- In3AlN3As [Pm]: DFT (LDA) DOS within ~0.4 eV of E_F 0.150 states/eV per atom
- La3SnO3 [P-1], As substituting for O (AsO) (site 3 of 3), 1-in-12 replacement: r2SCAN+rVV10 DOS within ~0.4 eV of E_F 0.194 states/eV per atom
- Ti3Se4 [P6_3/m], N substituting for Se (NSe) (6-fold site), doped with 6.25% nitrogen: r2SCAN+SOC DOS within ~0.4 eV of E_F 0.578 states/eV per atom
- Ta6Co7 mu phase: DFT-PBEsol DOS within ~0.4 eV of E_F 1.179 states/eV per atom, G_VRH 119.7 GPa, Young's modulus (Voigt–Reuss–Hill average) 310.7 GPa, c11 438.1 GPa, c12 171.6 GPa, c13 154.3 GPa
- NiAl2O4 [I4_1/amd], Te substituting for Ni (TeNi), 1-in-4 replacement: DFT (r2SCAN) DOS within ~0.4 eV of E_F 0.105 states/eV per atom, spin polarization near the Fermi level -18.07 %, total spin magnetic moment of the cell 4.462 μB, largest local spin magnetic moment μ_spin 1.477 μB
- Y2Ir3NiAl4 [P-4m2], neutral interstitial Ni (Ni_i), 30-atom host supercell: DFT (r2SCAN) DOS within ~0.4 eV of E_F 0.500 states/eV per atom
- CoPt4 [C2/m]: DFT-PBEsol DOS within ~0.4 eV of E_F 1.318 states/eV per atom, spin polarization near the Fermi level -25.91 %, largest local spin magnetic moment μ_spin 1.987 μB
- YPo [Fm-3m], Bi substituting for Po (BiPo), doped with 12.5% bismuth: DFT-PBEsol DOS within ~0.4 eV of E_F 0.618 states/eV per atom
- MnNi2Zn [P4/mmm], neutral Ni-on-Mn antisite defect (NiMn), 32-atom host supercell: DFT-PBEsol (remark: doubtful: it relaxed to a cell whose proportions differ from the given one's by over 8%) DOS within ~0.4 eV of E_F 0.573 states/eV per atom, spin polarization near the Fermi level -9.49 %, total spin magnetic moment of the cell 32.86 μB, largest local spin magnetic moment μ_spin 3.475 μB
- Au3CuIn2 [P4mm], Ga substituting for In (next to 6 Au and 4 Cu), 1 in 8: hybrid DFT (HSE06) DOS within ~0.4 eV of E_F 0.286 states/eV per atom
- Be17Ta2 [R-3m]: HISS DOS within ~0.4 eV of E_F 0.140 states/eV per atom
- Pd3Ag7 [P-1], Cd substituting for Ag (CdAg) (site 3 of 4), 1-in-21 replacement: HISS DOS within ~0.4 eV of E_F 0.212 states/eV per atom
- Co3Si [P6_3/mmc], As substituting for Co (AsCo), 1-in-18 replacement: DFT (r2SCAN) DOS within ~0.4 eV of E_F 1.005 states/eV per atom
- NbCoPtAl [F222]: DFT (r2SCAN) (remark: doubtful: the average over energy may be far from the value at the Fermi level itself, and can even change the other way) DOS within ~0.4 eV of E_F 0.394 states/eV per atom
- Ta6NbN7 [Amm2], neutral N-site vacancy (VN) (site 4 of 4), 28-atom host supercell: DFT-PBEsol DOS within ~0.4 eV of E_F 0.209 states/eV per atom
- Hf3NbS8 [P-3m1], neutral interstitial Nb (Nb_i), 36-atom host supercell: SOGGA (remark: doubtful: the cells may differ in a second way, such as a distortion that only some of them made, so their differences needn't come from the stated change) DOS within ~0.4 eV of E_F 0.190 states/eV per atom
- La2Ir4CuSi3 [P-4m2], neutral Ir vacancy (site 1 of 3), 30-atom cell: DFT-PBEsol DOS within ~0.4 eV of E_F 0.555 states/eV per atom
- NbPdCu4 [F-43m], neutral Cu-on-Nb antisite defect (CuNb), 24-atom host supercell: DFT-PBEsol DOS within ~0.4 eV of E_F 0.497 states/eV per atom
- WPO5 [C2/c], S substituting for P, 1 in 4: DFT-PBEsol DOS within ~0.4 eV of E_F 0.420 states/eV per atom
- HfMoFe4 [F-43m]: DFT (LDA) DOS within ~0.4 eV of E_F 1.545 states/eV per atom, spin polarization near the Fermi level -0.69 %, largest local spin magnetic moment μ_spin 0.654 μB
- CrPt9Cu2 [P4/mmm], neutral Pt-site vacancy (VPt) (site 3 of 4), 48-atom host supercell: DFT-PBEsol DOS within ~0.4 eV of E_F 1.028 states/eV per atom, spin polarization near the Fermi level 16.57 %, total spin magnetic moment of the cell 10.29 μB, largest local spin magnetic moment μ_spin 2.420 μB
- CsCl-type RuSi [Pm-3m], Na substituting for Si (NaSi), 1-in-16 replacement: HSE12s (remark: doubtful) DOS within ~0.4 eV of E_F 0.155 states/eV per atom
- NbWC2 [Imm2]: hybrid DFT (HSE06) DOS within ~0.4 eV of E_F 0.429 states/eV per atom
- Ca2MgRuO6 [C2/m], Li substituting for Mg, 1 in 4: DFT (r2SCAN) DOS within ~0.4 eV of E_F 0.296 states/eV per atom, spin polarization near the Fermi level 96.56 %, total spin magnetic moment of the cell 7 μB, largest local spin magnetic moment μ_spin 1.066 μB
- WAl4 [Cm]: DFT-PBEsol DOS within ~0.4 eV of E_F 0.336 states/eV per atom
- CaCu2O3 [Pmmn]: rMS-RPBEl DOS within ~0.4 eV of E_F 0.275 states/eV per atom
- L12 TiIr3 [Pm-3m], W substituting for Ti (WTi), 1-in-8 replacement: hybrid DFT (HSE06) DOS within ~0.4 eV of E_F 0.443 states/eV per atom
- Ba3Ta2TiO9 [P-3m1]: hybrid DFT (HSE06) DOS within ~0.4 eV of E_F 0.210 states/eV per atom
- RhNbSe2Te2 [Pm], Cl substituting for Se (next to 2 Nb and 1 Rh), 1 in 8: DFT (LDA) DOS within ~0.4 eV of E_F 0.343 states/eV per atom
- MgLa2Zn [P4/mmm]: hybrid DFT (HSE06) DOS within ~0.4 eV of E_F 0.773 states/eV per atom
- cubic LaMn7O12: DFT-PBEsol DOS within ~0.4 eV of E_F 0.458 states/eV per atom, spin polarization near the Fermi level -24.15 %, largest local spin magnetic moment μ_spin 3.430 μB [measured: LaMn7O12 (C2/m): ordered moment = 3.86 μB (for Mn, the largest, on the A-site manganese, at 1.5 K, by neutron diffraction, on a powder)]
- BaLaTe2 [P6_3/mmc], neutral interstitial La (La_i), 32-atom host supercell: DFT-PBEsol DOS within ~0.4 eV of E_F 0.581 states/eV per atom